According to PET-OMAD-S (machine-learned potential), Zn$_3$MgSi$_4$N$_8$ (P1, No. 1) has a formation energy of -1.03 eV/atom.
At the HSE03 level, PbKCsO$_3$ (P2$_1$/m, No. 11) (remark: doubtful: it includes the strain energy of another functional's geometry) shows an energy of mixing from Cs2PbO3 and K2PbO3 in the Cmcm structure of -22.62 meV/atom.
According to RPBE, Ag4AlIn3Te8 (C2) has a hole mass (harmonic mean over directions) of 0.142 m_e.
At the vdW-DF-C09 level, a two-dimensional crystal of ordered W$_{0.5}$Mo$_{0.5}$Se$_2$ (Cm, No. 8) (2-layer-thick film) shows a theoretical band gap of 1.17 eV. In experiments on W0.5Mo0.5Se2 (monolayer, P63/mmc), the optical gap is 1.57 eV (monolayer, 300 K, photoluminescence).
At the rVV10 level, Cl substituting for Se (site 4 of 4) in SnPbGe2Se4 (Pm) (under +2.25% of biaxial strain in the (001) plane (on the ordered crystal's own axes), 6.25% Cl) shows a theoretical widest gap near the Fermi level of 0.633 eV and a theoretical gap between filled and empty levels of 0.000 eV.
According to PBE, a neutral Al-on-Ga antisite (AlGa) in AlGaO$_3$ (R$\bar{3}$, No. 148) (40-atom supercell, elemental reference states) (remark: doubtful: it includes the strain energy of another functional's geometry) has a formation energy of -3.10 eV.
At the r2SCAN level, Sb-site Bi (BiSb) in a sheet of SnSb$_2$Te$_4$ (1 out of 8) shows an ionization potential of 5.02 eV.
At the LDA level, a two-dimensional crystal of 2H-tin disulfide (3-layer-thick film) shows an electron affinity of 5.42 eV. Experiment gives SnS2 (P-3m1) an electron affinity of 4.2 eV.